Calculated properties

1. FeCoSb4 (P2/m): PBEsol volume 19.5 Å³ per atom
2. PbBi₂TiO₆ (No. 146), -1% isotropic strain within the (0001) plane: LDA+U volume 14.6 Å³ per atom
3. BaMn₂Bi₂ (No. 139): PBEsol volume 27.3 Å³ per atom
4. calcite-type scandium borate, +1.2% isotropic strain within the (0001) plane: LDA volume 9.8 Å³ per atom [experimental value: unstrained ScBO3 (R-3c): volume = 9.93 Å³/atom (diffraction)]
5. In3BN4 (Cm): LDA volume 12.5 Å³ per atom
6. SnSi₃C₄ (No. 38): PBEsol volume 11.6 Å³ per atom
7. hcp rubidium (No. 194): SevenNet-l3i5 (machine-learned potential) volume 91.4 Å³ per atom [experimental value: Rb (Im-3m): volume = 88.14 Å³/atom (77 K, diffraction)]
8. Mn₃InC (No. 221), NM calculation: AM05 volume 11.2 Å³ per atom
9. InGaP₂ (No. 8), +0.75% uniaxial deformation along [100]: PET-OMat-S (machine-learned potential) volume 23.7 Å³ per atom
10. LiYAgP₂ (No. 47), +2% uniaxial deformation along [010]: PBEsol volume 16.9 Å³ per atom
11. cobalt ferrite (CoFe₂O₄) (No. 227), external pressure of 5 GPa: PBEsol volume 9.1 Å³ per atom
12. Lu₂AlAs₃ (No. 187): PBEsol volume 21.3 Å³ per atom
13. TiMn₄Al₈ (No. 139): MACE-MPA-0 (machine-learned potential) volume 14.2 Å³ per atom
14. KVSe₂ (No. 160): SevenNet-0 (machine-learned potential) volume 24.4 Å³ per atom
15. Ge₃Si₂C (No. 44): MACE-MPA-0 (machine-learned potential) (remark: doubtful: it relaxed to a cell whose proportions differ from the given one's by over 8%) volume 17.8 Å³ per atom
16. ZnSnF6 (Pm), -1.5% biaxial strain in the (100) plane: r2SCAN+rVV10 volume 12.2 Å³ per atom [experimental value: unstrained ZnSnF6 (R-3): volume = 13.55 Å³/atom (diffraction)]